Computed values

ZrS2 in R-3m, two-dimensional crystal, 2-layer slab by rVV10 => ionisation energy 6.58 eV; vs expt.: ZrS2 (P-3m1): ionisation energy = 6.9 eV (single crystal, (001) face, photoemission threshold)
Fr2KAlCl6 in Fm-3m, (110) facet, 7.5 Å thick layer by N12-SX => ionisation energy 6.99 eV
CsI2Br in Pnma, (010) surface, 13.1 Å film by DFT (PBEsol) => ionisation energy 5.75 eV
HCdOF, (010)-oriented film, about 11 Å thick, orientation given in the ordered crystal's axes, with bromine in place of the outermost fluorine by HSE06 hybrid DFT => ionisation energy 7.12 eV
ordered PbSnSe0.5Te1.5 in C2/m, (010) facet, 11.1 Å thick layer by MS1 => ionisation energy 4.35 eV
SrNiF4, (010) film, about 7 Å thick (on the ordered crystal's own axes), with Cl for the outermost F by vdW-DF-cx => ionisation energy 6.47 eV
ordered MgSe0.5Te0.5 in P4/mmm, (110) facet, 11.4 Å thick layer by DFT (PBEsol) => ionisation energy 5.24 eV
HfSnS4 in C2/c, two-dimensional crystal, 2-layer slab by HLE17 => ionisation energy 8.36 eV
KNaCdSnS4 in I-4, (100) surface, 10.5 Å film by SCAN+rVV10 => ionisation energy 6.24 eV
AuGaTe3 in P-1, (010) facet, 12.8 Å thick layer by HSE06 hybrid DFT => ionisation energy 4.85 eV
ordered Sr0.2Ca0.8S in C2/m, (100) facet, 17.5 Å thick layer by DFT (PBEsol) => ionisation energy 4.43 eV
B5P2AsSb2 in C2, (100) surface, 7.7 Å film by HSE06 hybrid DFT => ionisation energy 5.14 eV
ordered Cd0.6Hg0.4Se0.4Te0.6 in Cm, (010) facet, 9.0 Å thick layer by DFT (PBEsol) => ionisation energy 5.29 eV
AlB5N6 in C2, (100) facet, 11.9 Å thick layer by r2SCAN meta-GGA (remark: doubtful: the cell isn't fully relaxed) => ionisation energy 7.06 eV
CuZrF6 in C2/m, (001) facet, 8.3 Å thick layer by HSE06 hybrid DFT (remark: doubtful) => ionisation energy 10.62 eV
HgGeS in P3m1, (11-20) surface, 7.1 Å film by r2SCAN+SOC => ionisation energy 5.52 eV